Relaxed structures from a DFT study of As on O's site in SrBi2Ta2O9 (Cmc21)

They can include metastable forms and reference structures, such as a clean host or a free molecule. Learned potentials proposed many of the starting structures, and made any amorphous part.

A periodic cell (AsBi16O71Sr8Ta16, charge +5), relaxed in r2SCAN with forces of up to 0.26 eV/Å left:
112
Lattice="0 0 -11.1166 0 11.1055 -5.5583 12.5713 -2.7764 0" pbc="T T T"
O 10.473 8.398 -15.461
O 1.795 8.358 -15.398
O 6.257 8.415 -15.1
O 0.003 6.734 -14.112
Ta 10.459 4.16 -13.976
O 8.612 4.519 -14.003
Ta 2.028 6.916 -14.002
Sr 12.544 6.87 -14.008
O 3.968 7.188 -13.977
Bi 5.09 4.287 -13.64
Bi 7.616 6.866 -13.528
Bi 4.81 9.169 -13.511
O 10.545 2.677 -12.708
O 1.998 5.455 -12.728
O 10.329 8.243 -12.738
O 1.709 2.673 -12.607
O 10.893 5.484 -12.617
O 1.698 8.263 -12.623
O 6.267 2.765 -12.43
O 6.332 5.543 -12.335
O 6.314 8.257 -12.302
Bi 4.615 1.579 -11.752
O 3.956 3.835 -11.531
O 8.577 1.046 -11.354
O 8.634 6.416 -11.267
O 12.556 7.195 -11.332
O 3.941 9.204 -11.268
Sr 12.545 -1.393 -11.239
Ta 10.421 1.353 -11.21
Ta 2.098 4.146 -11.231
Sr 12.565 4.086 -11.203
O 0.036 4.277 -11.206
Ta 10.522 6.933 -11.243
Ta 2.102 9.666 -11.216
Bi 7.29 -1.068 -10.775
Bi 7.651 4.476 -10.796
Bi 5.036 7.079 -10.698
O 2.201 0.041 -9.948
O 5.569 0.038 -9.93
O 10.477 2.807 -9.937
O 2.154 5.604 -9.95
O 10.453 8.372 -9.949
O 10.836 -0.012 -9.837
O 1.941 2.758 -9.805
O 10.89 5.575 -9.847
O 1.663 8.346 -9.838
O 6.283 5.54 -9.483
O 6.371 8.363 -9.525
O 5.879 2.539 -9.237
As 5.01 1.119 -8.68
O 8.483 -0.885 -8.55
O 8.615 4.459 -8.565
Ta 10.261 -1.335 -8.451
O 0.068 1.12 -8.474
Ta 1.914 1.305 -8.453
Sr 0.001 4.153 -8.46
Ta 10.501 4.198 -8.453
O 0.003 6.65 -8.488
O 3.971 7.305 -8.523
Ta 2.083 6.941 -8.447
Sr 12.565 6.936 -8.416
Bi 4.953 9.489 -8.065
Bi 5.109 4.314 -7.896
Bi 7.666 6.902 -7.914
Bi 7.928 1.684 -7.763
O 6.028 0.479 -7.363
O 2.213 -0.131 -7.185
O 10.383 2.667 -7.189
O 2.133 5.447 -7.181
O 10.5 8.253 -7.168
O 10.858 -0.093 -7.084
O 1.91 2.667 -7.063
O 10.852 5.496 -7.052
O 1.676 8.256 -7.068
O 6.351 8.361 -6.771
O 6.484 2.985 -6.657
O 6.331 5.663 -6.72
O 3.951 9.295 -5.937
O 8.621 1.034 -5.832
O 12.563 1.566 -5.791
O 8.626 6.662 -5.794
Ta 10.56 1.372 -5.653
O 4.042 3.941 -5.668
Ta 2.179 4.159 -5.677
Ta 2.117 9.678 -5.69
O 0.011 9.932 -5.688
Sr 12.565 -1.386 -5.643
Sr 0.003 6.927 -5.65
Ta 10.499 6.944 -5.633
Bi 5.07 7.13 -5.284
Bi 5.102 1.729 -5.155
Bi 7.64 -1.266 -5.071
Bi 7.672 4.436 -5.142
O 2.111 0.042 -4.396
O 10.475 2.812 -4.375
O 2.069 5.597 -4.386
O 10.835 0.016 -4.296
O 1.756 2.803 -4.301
O 10.802 5.567 -4.285
O 6.331 0.157 -4.175
O 6.343 5.718 -3.976
O 6.38 2.949 -3.945
O 8.586 -1.094 -3.061
O 12.566 -1.616 -2.986
Ta 10.474 -1.391 -2.878
Ta 2.038 1.387 -2.923
O 3.979 1.705 -2.846
Sr 0.002 4.161 -2.848
Bi 7.565 1.352 -2.492
O 2.085 -0.08 -1.621
O 10.829 -0.065 -1.515
O 6.174 0.041 -1.416

A periodic cell (AsBi16O71Sr8Ta16, charge +3), relaxed in r2SCAN with forces of up to 0.40 eV/Å left:
112
Lattice="0 0 -11.1166 0 11.1055 -5.5583 12.5713 -2.7764 0" pbc="T T T"
O 10.495 8.369 -15.471
O 1.719 8.352 -15.405
O 6.36 8.388 -15.08
O 12.55 3.934 -14.076
O 8.617 4.491 -14.112
O 3.965 7.253 -14.104
Ta 10.482 4.133 -13.997
Sr 12.529 6.85 -13.992
Ta 2.096 6.944 -14.005
Bi 5.048 4.007 -13.56
Bi 5.063 9.537 -13.582
Bi 7.58 6.73 -13.49
O 10.506 2.668 -12.711
O 2.057 5.483 -12.711
O 10.412 8.228 -12.728
O 1.7 2.715 -12.626
O 10.837 5.479 -12.625
O 1.7 8.276 -12.636
O 6.311 2.605 -12.446
O 6.273 5.435 -12.31
O 6.301 8.195 -12.339
O 3.962 3.763 -11.478
O 12.564 7.209 -11.368
Sr 12.557 -1.388 -11.274
O 8.625 0.954 -11.349
Sr 12.549 4.101 -11.259
O 3.935 9.286 -11.29
Bi 5.057 1.312 -11.184
Ta 10.458 1.344 -11.211
Ta 2.146 4.148 -11.239
O 0.025 4.325 -11.207
O 8.615 6.449 -11.243
Ta 10.474 6.897 -11.216
Ta 2.091 9.707 -11.246
Bi 7.526 -1.277 -10.858
Bi 4.959 7.168 -10.834
Bi 7.448 4.408 -10.664
O 2.242 0.056 -9.93
O 10.432 2.819 -9.935
O 2.188 5.591 -9.92
O 10.919 5.574 -9.853
O 1.588 8.373 -9.887
O 10.462 8.362 -9.93
O 10.852 -0.019 -9.827
O 1.863 2.771 -9.818
O 6.228 -0.003 -9.657
O 6.031 2.667 -9.7
O 6.266 8.414 -9.602
O 6.178 5.679 -9.456
O 12.561 3.895 -8.561
O 8.623 4.603 -8.551
O 3.845 7.48 -8.636
O 8.556 -1.065 -8.498
O 0.064 1.084 -8.508
Ta 1.912 1.336 -8.463
Sr 12.569 1.396 -8.46
Ta 10.453 4.177 -8.46
Ta 1.962 7.016 -8.493
Ta 10.377 -1.409 -8.444
As 4.845 2.579 -8.358
Sr 12.545 6.992 -8.438
Bi 4.985 9.454 -8.055
Bi 7.639 1.034 -7.998
Bi 7.667 6.798 -7.916
Bi 4.589 5.131 -7.748
O 2.238 -0.074 -7.184
O 10.484 2.701 -7.18
O 2.062 5.515 -7.174
O 10.493 8.253 -7.158
O 10.893 -0.098 -7.096
O 1.802 2.696 -7.079
O 10.907 5.499 -7.074
O 1.644 8.298 -7.069
O 6.077 2.415 -7.049
O 6.327 -0.219 -6.819
O 6.301 8.241 -6.794
O 6.44 5.476 -6.692
O 8.626 0.979 -5.893
O 12.562 1.562 -5.77
O 3.955 3.977 -5.768
O 8.655 6.576 -5.775
O 3.961 9.299 -5.792
Ta 10.477 1.358 -5.694
Ta 10.523 6.912 -5.664
Ta 2.12 9.685 -5.662
O 0.022 9.97 -5.675
Sr 12.554 -1.394 -5.597
Ta 2.082 4.148 -5.649
Sr 12.566 4.119 -5.641
Bi 7.537 -1.303 -5.224
Bi 5.007 1.492 -5.098
Bi 7.643 4.35 -5.125
Bi 5.055 7.122 -5.078
O 2.099 0.047 -4.387
O 10.448 2.792 -4.388
O 2.034 5.605 -4.369
O 10.826 0.019 -4.301
O 1.747 2.803 -4.293
O 10.847 5.55 -4.299
O 6.326 2.844 -4.096
O 6.315 0.08 -4.035
O 6.336 5.628 -3.947
O 0.008 1.167 -2.968
O 3.978 1.707 -2.973
Ta 10.45 -1.379 -2.889
O 8.599 -1.039 -2.943
Ta 2.097 1.385 -2.876
Sr 0 4.152 -2.864
Bi 7.64 1.197 -2.506
O 2.105 -0.079 -1.598
O 10.872 -0.057 -1.511
O 6.322 -0.097 -1.287

A periodic cell (AsBi16O71Sr8Ta16, charge +1), relaxed in r2SCAN with forces of up to 0.14 eV/Å left:
112
Lattice="0 0 -11.1166 0 11.1055 -5.5583 12.5713 -2.7764 0" pbc="T T T"
O 10.406 8.419 -15.523
O 1.7 8.353 -15.421
O 6.308 8.566 -15.254
O 12.559 3.937 -14.102
O 3.954 7.291 -14.148
Ta 10.449 4.164 -13.988
O 8.615 4.569 -13.981
Sr 12.518 6.873 -14.005
Ta 2.092 6.954 -14.026
Bi 5.1 4.093 -13.662
Bi 7.632 6.747 -13.496
Bi 5.056 9.518 -13.454
O 2.082 5.464 -12.751
O 10.407 8.246 -12.763
O 10.47 2.679 -12.734
O 1.682 2.717 -12.635
O 10.882 5.493 -12.615
O 1.689 8.251 -12.623
O 6.326 2.729 -12.417
O 6.286 5.465 -12.351
O 6.36 8.2 -12.29
O 3.933 3.798 -11.362
O 8.611 6.56 -11.383
O 3.92 9.388 -11.359
Sr 12.53 -1.418 -11.288
O 8.617 0.986 -11.323
Ta 2.074 4.162 -11.255
O 0 4.396 -11.264
Ta 10.456 1.362 -11.22
Sr 12.549 4.151 -11.201
Ta 10.474 6.943 -11.228
O 12.5 7.154 -11.218
Ta 2.07 9.707 -11.242
Bi 7.645 -1.516 -11.096
Bi 4.977 1.759 -10.952
Bi 7.59 4.354 -10.807
Bi 5.053 7.093 -10.761
O 2.06 0.036 -9.976
O 10.433 2.84 -9.95
O 2.115 5.612 -9.952
O 10.382 8.416 -9.957
O 1.7 2.786 -9.861
O 1.678 8.36 -9.857
O 10.849 0.033 -9.837
O 10.799 5.595 -9.837
O 6.277 2.993 -9.68
O 6.348 5.716 -9.611
O 6.256 8.453 -9.567
O 5.682 0.485 -9.079
O 12.477 -1.667 -8.583
O 8.508 -0.976 -8.589
Ta 10.324 -1.362 -8.468
Ta 1.806 1.324 -8.519
O 12.543 3.926 -8.527
Ta 10.447 4.179 -8.453
O 8.594 4.555 -8.526
Ta 2.101 6.956 -8.467
O 3.937 7.373 -8.525
Sr 12.545 1.424 -8.444
Sr 12.553 6.94 -8.445
As 4.338 1.383 -8.09
Bi 5.123 4.064 -7.989
Bi 7.625 6.761 -8.039
Bi 5.016 9.587 -8.02
Bi 7.599 1.211 -7.874
O 1.814 -0.13 -7.171
O 10.44 2.678 -7.19
O 2.097 5.463 -7.19
O 10.539 8.25 -7.185
O 10.843 -0.084 -7.083
O 1.767 2.679 -7.11
O 1.649 8.264 -7.075
O 10.827 5.488 -7.049
O 6.36 5.554 -6.757
O 6.353 8.29 -6.846
O 6.533 2.836 -6.701
O 6.376 -0.156 -6.649
O 8.629 1.001 -5.804
O 12.558 1.573 -5.771
O 8.599 6.762 -5.819
O 3.927 9.299 -5.824
Ta 10.485 1.377 -5.677
O 3.982 3.801 -5.74
Ta 2.138 4.143 -5.691
Sr 12.552 4.134 -5.657
Ta 10.478 6.933 -5.669
O 12.546 7.158 -5.712
Ta 2.093 9.674 -5.71
Sr 12.556 -1.401 -5.63
Bi 5.13 1.597 -5.171
Bi 7.588 4.385 -5.246
Bi 5.035 7.147 -5.197
Bi 7.578 -1.25 -5.14
O 2.107 0.063 -4.404
O 10.442 2.836 -4.394
O 2.083 5.595 -4.405
O 10.814 0.037 -4.282
O 1.709 2.806 -4.314
O 10.789 5.584 -4.292
O 6.399 2.957 -3.995
O 6.282 5.686 -3.992
O 6.334 0.075 -3.896
O 12.562 -1.624 -2.993
O 3.962 1.763 -2.97
Ta 10.478 -1.376 -2.884
Ta 2.119 1.405 -2.91
Sr 0.002 4.174 -2.892
O 8.612 -1.054 -2.771
Bi 7.613 1.194 -2.351
O 2.084 -0.087 -1.635
O 10.893 -0.04 -1.504
O 6.307 -0.109 -1.094

A periodic cell (AsBi16O71Sr8Ta16, charge +4, atomic moments summing to 0.7 μB), relaxed in r2SCAN with forces of up to 0.31 eV/Å left:
112
Lattice="0 0 -11.1166 0 11.1055 -5.5583 12.5713 -2.7764 0" pbc="T T T"
O 10.468 8.357 -15.469
O 1.731 8.355 -15.401
O 6.361 8.39 -15.08
O 8.602 4.477 -14.193
O 12.544 3.949 -14.073
O 3.969 7.261 -14.086
Ta 10.473 4.132 -14.009
Sr 12.519 6.829 -13.991
Ta 2.104 6.947 -14.003
Bi 5.063 9.549 -13.593
Bi 5.037 4.028 -13.545
Bi 7.574 6.752 -13.534
O 10.493 2.674 -12.715
O 2.049 5.487 -12.707
O 10.422 8.219 -12.716
O 1.699 2.713 -12.622
O 10.811 5.473 -12.629
O 1.71 8.277 -12.627
O 6.312 2.619 -12.434
O 6.278 5.46 -12.32
O 6.312 8.199 -12.347
O 3.957 3.775 -11.484
O 8.62 0.974 -11.371
Sr 12.542 -1.394 -11.28
Sr 12.556 4.11 -11.262
O 3.966 9.308 -11.311
Ta 2.12 9.714 -11.256
O 0.006 9.945 -11.334
Bi 5.032 1.322 -11.225
Ta 10.456 1.348 -11.215
Ta 2.136 4.154 -11.239
O 0.022 4.326 -11.205
O 8.615 6.425 -11.221
Ta 10.475 6.89 -11.209
Bi 7.525 -1.263 -10.865
Bi 4.991 7.17 -10.878
Bi 7.484 4.442 -10.682
O 2.241 0.067 -9.922
O 10.44 2.819 -9.93
O 2.197 5.587 -9.914
O 1.713 8.362 -9.86
O 10.46 8.353 -9.925
O 10.832 -0.025 -9.829
O 1.866 2.77 -9.81
O 10.926 5.555 -9.848
O 6.228 0.023 -9.682
O 5.95 2.677 -9.673
O 6.263 8.408 -9.591
O 6.183 5.683 -9.497
O 8.553 -1.072 -8.472
O 0.04 1.069 -8.507
Ta 1.87 1.338 -8.461
Sr 12.559 1.395 -8.46
Ta 10.43 4.179 -8.454
O 8.605 4.604 -8.538
O 0.017 6.667 -8.532
Ta 1.951 7.006 -8.472
Ta 10.38 -1.422 -8.442
Sr 12.553 6.983 -8.44
O 3.942 7.277 -8.43
As 4.863 2.384 -8.32
Bi 7.706 0.997 -7.984
Bi 5 9.467 -8.03
Bi 4.553 5.114 -7.887
Bi 7.626 6.843 -7.927
O 2.244 -0.072 -7.186
O 10.477 2.696 -7.184
O 2.119 5.488 -7.187
O 10.491 8.256 -7.157
O 10.898 -0.105 -7.1
O 6.08 2.435 -7.055
O 1.8 2.683 -7.072
O 10.909 5.494 -7.078
O 1.669 8.298 -7.061
O 6.334 -0.202 -6.828
O 6.335 8.309 -6.766
O 6.28 5.601 -6.728
O 8.64 0.966 -5.89
O 3.971 4.002 -5.817
O 0.008 4.344 -5.789
O 8.637 6.551 -5.804
O 3.968 9.349 -5.786
Ta 10.501 1.354 -5.696
Ta 10.509 6.907 -5.671
Ta 2.118 9.695 -5.652
O 0.015 9.964 -5.672
Sr 12.556 -1.408 -5.591
Ta 2.106 4.149 -5.647
Sr 12.566 4.126 -5.631
Bi 7.539 -1.284 -5.214
Bi 7.581 4.377 -5.145
Bi 5.026 7.15 -5.103
Bi 4.975 1.485 -5.022
O 2.111 0.048 -4.389
O 10.473 2.78 -4.389
O 2.04 5.604 -4.366
O 10.842 0.011 -4.306
O 1.773 2.801 -4.293
O 10.839 5.55 -4.307
O 6.311 2.85 -4.075
O 6.3 0.073 -4.019
O 6.308 5.659 -3.962
O 8.599 -1.032 -2.956
O 0.014 1.163 -2.971
Ta 10.448 -1.378 -2.89
Ta 2.08 1.381 -2.868
O 3.983 1.694 -2.945
Sr 0.002 4.16 -2.868
Bi 7.651 1.216 -2.503
O 2.092 -0.078 -1.594
O 10.871 -0.054 -1.516
O 6.307 -0.087 -1.314

A periodic cell (AsBi16O71Sr8Ta16, charge +6, atomic moments summing to 0.8 μB), relaxed in r2SCAN with forces of up to 0.26 eV/Å left:
112
Lattice="0 0 -11.1166 0 11.1055 -5.5583 12.5713 -2.7764 0" pbc="T T T"
O 10.463 8.405 -15.504
O 1.77 8.348 -15.384
O 6.257 8.503 -15.067
O 8.621 4.548 -14.158
O 0.009 6.7 -14.081
Ta 10.492 4.192 -13.981
Ta 2.068 6.916 -13.979
O 3.974 7.243 -13.968
Sr 0.031 9.686 -13.989
Bi 5.087 4.23 -13.514
Bi 7.549 6.938 -13.549
Bi 4.746 9.297 -13.466
O 10.479 2.676 -12.751
O 2.068 5.449 -12.713
O 10.435 8.22 -12.739
O 1.69 2.696 -12.589
O 10.88 5.484 -12.598
O 1.707 8.273 -12.614
O 6.216 2.69 -12.33
O 6.36 5.549 -12.324
O 6.276 8.305 -12.311
Bi 4.595 1.449 -11.569
O 8.613 1.012 -11.371
O 3.958 3.752 -11.398
O 0.007 4.356 -11.26
O 3.937 9.227 -11.299
O 0.02 9.975 -11.295
Sr 12.568 -1.403 -11.18
Ta 10.483 1.372 -11.237
Ta 2.099 4.15 -11.204
O 8.656 6.468 -11.223
Sr 0.03 6.899 -11.206
Ta 10.542 6.937 -11.207
Ta 2.09 9.694 -11.202
Bi 7.381 -1.123 -10.779
Bi 5.049 7.102 -10.752
Bi 7.712 4.56 -10.723
O 10.432 2.844 -9.957
O 10.468 8.403 -9.957
O 2.114 0.048 -9.919
O 2.147 5.597 -9.925
O 10.848 0.043 -9.822
O 5.96 0.449 -9.789
O 1.779 2.784 -9.819
O 10.964 5.597 -9.845
O 1.718 8.363 -9.814
O 6.277 5.597 -9.51
O 6.346 8.379 -9.531
O 8.694 4.652 -8.605
O 8.634 -0.922 -8.498
O 0.045 1.133 -8.477
O 4.038 1.716 -8.547
Ta 10.545 4.219 -8.454
O 0.026 6.685 -8.511
O 4.002 7.214 -8.472
Ta 10.508 -1.414 -8.443
Ta 2.061 1.371 -8.428
Sr 0.042 4.164 -8.431
Ta 2.088 6.966 -8.434
Sr 0.017 9.714 -8.387
As 5.713 1.3 -8.245
Bi 8.589 1.27 -8.102
O 6.268 2.936 -7.967
Bi 4.787 4.571 -7.984
Bi 4.995 9.448 -8.005
Bi 7.638 6.8 -7.899
O 2.174 -0.096 -7.162
O 10.462 2.672 -7.218
O 2.1 5.463 -7.164
O 10.431 8.224 -7.185
O 10.888 -0.057 -7.082
O 1.765 2.708 -7.045
O 10.905 5.484 -7.037
O 1.728 8.272 -7.046
O 5.672 0.273 -6.856
O 6.21 5.589 -6.737
O 6.36 8.325 -6.714
O 8.673 1.033 -5.959
O 4.038 3.904 -5.866
O 8.632 6.504 -5.754
O 3.976 9.399 -5.808
Ta 2.179 4.156 -5.665
O 0.008 4.366 -5.714
O 12.565 7.159 -5.705
Sr 0.021 1.399 -5.647
Ta 10.589 1.383 -5.597
Sr 0.04 6.931 -5.629
Ta 10.511 6.91 -5.645
Ta 2.115 9.685 -5.639
Bi 5.056 7.163 -5.21
Bi 7.533 -1.202 -5.073
Bi 7.63 4.425 -5.073
Bi 4.83 1.556 -4.843
O 2.181 0.057 -4.37
O 10.461 2.857 -4.398
O 2.13 5.598 -4.368
O 10.842 0.035 -4.266
O 1.845 2.797 -4.28
O 10.877 5.59 -4.267
O 6.217 0.106 -3.998
O 6.266 2.929 -3.983
O 6.328 5.752 -3.956
O 8.572 -1.038 -3.064
O 0.003 1.151 -2.99
Ta 10.428 -1.397 -2.864
Ta 1.983 1.376 -2.858
Sr 0.023 4.163 -2.837
O 3.972 1.634 -2.731
Bi 7.558 1.322 -2.369
O 2.06 -0.079 -1.58
O 10.858 -0.087 -1.506
O 6.179 -0.029 -1.292

A periodic cell (AsBi16O71Sr8Ta16, charge +2, atomic moments summing to 0.7 μB), relaxed in r2SCAN with forces of up to 0.35 eV/Å left:
112
Lattice="0 0 -11.1166 0 11.1055 -5.5583 12.5713 -2.7764 0" pbc="T T T"
O 10.451 8.391 -15.489
O 1.699 8.393 -15.432
O 6.399 8.365 -15.143
O 12.564 3.964 -14.077
O 8.621 4.534 -14.122
Ta 2.112 7.005 -14.073
O 3.975 7.284 -14.142
Ta 10.479 4.164 -14.011
Sr 12.526 6.873 -14.038
Bi 5.057 4.042 -13.532
Bi 7.622 6.7 -13.506
Bi 5.165 9.411 -13.524
O 2.106 5.524 -12.775
O 10.453 2.725 -12.709
O 1.689 2.757 -12.655
O 1.727 8.33 -12.672
O 10.305 8.268 -12.719
O 10.858 5.526 -12.644
O 6.305 2.663 -12.329
O 6.311 5.421 -12.324
O 6.414 8.157 -12.256
Sr 12.499 -1.421 -11.381
O 3.93 3.805 -11.378
O 0.038 10.013 -11.398
O 8.633 1.02 -11.315
Ta 2.104 4.239 -11.333
O 0.002 4.428 -11.327
O 8.632 6.475 -11.271
O 3.95 9.295 -11.334
Ta 10.483 1.371 -11.229
Sr 12.564 4.167 -11.248
Ta 10.455 6.93 -11.247
Ta 2.104 9.672 -11.202
Bi 5.091 1.5 -10.924
Bi 7.538 -1.213 -10.793
Bi 7.522 4.298 -10.71
Bi 5.037 7.099 -10.734
O 1.976 0.12 -9.978
O 2.112 5.65 -9.978
O 10.907 0.001 -9.861
O 10.5 2.826 -9.922
O 1.641 2.877 -9.901
O 10.919 5.598 -9.87
O 1.685 8.392 -9.86
O 10.466 8.384 -9.94
O 6.262 0.1 -9.585
O 6.311 8.41 -9.551
O 6.192 2.822 -9.529
O 6.247 5.609 -9.507
O 8.545 -0.998 -8.594
Ta 1.694 1.518 -8.624
O 8.615 4.55 -8.569
O 3.953 7.349 -8.58
Ta 10.348 -1.371 -8.457
Ta 10.461 4.214 -8.469
O 0.023 6.744 -8.496
Ta 2.106 6.947 -8.452
O 12.47 -1.75 -8.37
Sr 12.48 1.514 -8.449
Sr 12.559 6.962 -8.431
Bi 7.536 1.231 -7.976
Bi 7.569 6.812 -7.976
Bi 5.05 9.546 -8.027
Bi 5.085 4.106 -7.941
As 3.92 0.854 -7.624
O 2.274 0.046 -7.21
O 10.467 2.743 -7.168
O 2.151 5.489 -7.191
O 10.472 8.293 -7.157
O 10.823 -0.035 -7.103
O 1.637 2.784 -7.142
O 10.844 5.532 -7.091
O 1.736 8.307 -7.079
O 6.435 -0.201 -6.783
O 6.268 2.668 -6.788
O 6.283 5.49 -6.777
O 6.315 8.274 -6.794
O 8.607 1.057 -5.754
O 12.563 1.631 -5.761
O 8.605 6.574 -5.803
O 12.545 7.162 -5.762
Ta 10.45 1.392 -5.692
O 3.935 3.776 -5.734
Ta 2.091 4.163 -5.688
Sr 12.552 4.174 -5.684
Ta 10.462 6.937 -5.68
O 3.957 9.403 -5.719
Ta 2.116 9.723 -5.714
Sr 12.533 -1.368 -5.634
Bi 7.59 -1.239 -5.206
Bi 7.602 4.354 -5.161
Bi 5.072 7.109 -5.2
Bi 5.077 1.604 -5.047
O 2.132 0.085 -4.419
O 10.474 2.83 -4.374
O 2.08 5.639 -4.418
O 10.84 0.034 -4.315
O 1.689 2.816 -4.32
O 10.834 5.583 -4.314
O 6.323 0.048 -3.954
O 6.295 5.642 -3.998
O 6.4 2.904 -3.918
O 0.001 1.16 -2.956
O 3.955 1.79 -2.957
Ta 10.447 -1.362 -2.91
O 8.607 -1.011 -2.901
Ta 2.094 1.425 -2.917
Sr 12.549 1.422 -2.922
Bi 7.612 1.208 -2.422
O 2.1 -0.051 -1.63
O 10.865 -0.01 -1.543
O 6.25 -0.033 -1.211

A periodic cell (AsBi16O71Sr8Ta16, charge +5), relaxed in r2SCAN with forces of up to 0.18 eV/Å left:
112
Lattice="0 0 -11.1166 0 11.1055 -5.5583 12.5713 -2.7764 0" pbc="T T T"
O 10.501 8.403 -15.492
O 1.776 8.376 -15.375
O 6.284 8.42 -15.057
O 8.616 4.528 -14.174
O 12.549 3.953 -14.043
Ta 10.486 4.198 -13.979
Ta 2.087 6.934 -13.97
O 3.969 7.177 -14.024
Sr 0.033 9.694 -13.991
Bi 7.501 6.931 -13.608
Bi 5.039 4.153 -13.48
Bi 4.79 9.366 -13.509
O 10.439 2.694 -12.724
O 2.066 5.451 -12.728
O 10.433 8.255 -12.728
O 1.678 2.708 -12.589
O 10.841 5.503 -12.599
O 1.725 8.283 -12.61
O 6.223 2.664 -12.314
O 6.337 5.537 -12.333
O 6.26 8.284 -12.332
Bi 4.653 1.336 -11.525
O 3.955 3.767 -11.42
O 0.01 4.366 -11.267
O 3.955 9.265 -11.283
O 0.017 9.971 -11.331
O 8.606 1.013 -11.153
Sr 0.01 1.384 -11.203
Ta 10.455 1.373 -11.243
Ta 2.105 4.151 -11.214
O 8.654 6.499 -11.181
Sr 0.031 6.907 -11.214
Ta 10.536 6.952 -11.222
Ta 2.116 9.705 -11.203
Bi 7.354 -1.096 -10.785
Bi 7.698 4.581 -10.766
Bi 5.054 7.073 -10.758
O 10.503 8.398 -9.95
O 2.151 0.073 -9.941
O 10.467 2.828 -9.924
O 2.146 5.622 -9.948
O 5.811 0.109 -9.823
O 10.899 0.051 -9.812
O 1.799 2.802 -9.809
O 10.956 5.599 -9.848
O 1.715 8.383 -9.818
O 6.363 8.37 -9.558
O 6.282 5.573 -9.501
O 4.124 1.739 -8.596
O 8.669 4.541 -8.587
Ta 10.534 -1.401 -8.461
O 8.664 -0.877 -8.542
O 0.088 1.147 -8.454
Sr 0.064 4.174 -8.454
Ta 10.544 4.241 -8.467
O 0.036 6.694 -8.501
O 3.993 7.275 -8.495
Ta 2.122 1.379 -8.441
Ta 2.093 6.965 -8.444
Sr 0.027 9.748 -8.402
As 5.861 1.36 -8.287
Bi 8.715 1.33 -8.203
Bi 4.947 9.417 -8.039
Bi 7.569 6.816 -7.944
Bi 4.77 4.402 -7.722
O 2.227 -0.09 -7.18
O 10.481 2.681 -7.22
O 2.145 5.452 -7.191
O 10.427 8.243 -7.167
O 10.892 -0.032 -7.101
O 5.796 0.131 -7.036
O 1.86 2.713 -7.034
O 10.894 5.508 -7.045
O 1.718 8.265 -7.046
O 5.929 2.724 -6.91
O 6.307 8.298 -6.763
O 6.222 5.594 -6.703
O 8.683 1.051 -6.019
O 3.96 9.411 -5.884
O 0.003 4.38 -5.772
O 3.987 4.081 -5.665
O 8.625 6.517 -5.732
Ta 10.482 6.916 -5.652
Ta 2.098 9.692 -5.654
O 0.006 9.941 -5.709
Sr 0.036 1.393 -5.647
Ta 10.563 1.384 -5.606
Ta 2.082 4.191 -5.63
Sr 0.019 6.961 -5.622
Bi 5.04 7.125 -5.192
Bi 7.563 -1.234 -5.136
Bi 4.947 1.626 -5.104
Bi 7.621 4.406 -5.098
O 2.121 0.084 -4.386
O 10.472 2.848 -4.391
O 1.993 5.645 -4.378
O 10.858 0.045 -4.284
O 1.782 2.829 -4.267
O 10.87 5.595 -4.273
O 6.304 0.176 -4.143
O 6.309 5.711 -3.974
O 6.306 2.881 -3.947
O 8.598 -1.056 -3.139
O 12.554 -1.596 -2.959
Ta 10.455 -1.399 -2.871
Ta 2.056 1.399 -2.863
Sr 0.009 4.176 -2.812
O 3.963 1.686 -2.735
Bi 7.476 1.348 -2.523
O 2.052 -0.073 -1.602
O 10.804 -0.06 -1.5
O 6.183 -0.023 -1.391
